Computed values

According to r²SCAN, Hf3 La1 O27 Sr8 V6 (P-31m, trigonal) has an energy of formation of -3.2 eV/atom.

According to HSE06, Gd3AlTa4O12 (Pm) has an energy of formation of -3.0 eV/atom.

At the r2SCAN+rVV10 level, ScTa2S6 (P-31m) shows an energy of formation of -1.4 eV/atom.

At the r²SCAN level, Cd3Ga2Si2As2P2S4 (P2) shows an energy of formation of -0.5 eV/atom.

Measurements on Bi2Te2Se (R-3m) find a formation enthalpy of -101.6 kJ/mol (powder, 298 K, EMF of concentration cells). According to HSE06+D3, Bi2Te2Se (R-3m) has an energy of formation of -0.3 eV/atom.

According to r²SCAN, Ag2 Ge1 Ra1 S4 (I222, orthorhombic) has an energy of formation of -0.9 eV/atom.

At the r²SCAN level, B6 Mo2 Sc1 (R-3m, rhombohedral) shows an energy of formation of -0.6 eV/atom.

At the r²SCAN level, Al8 Hf3 N12 (P31m, trigonal) shows an energy of formation of -1.6 eV/atom.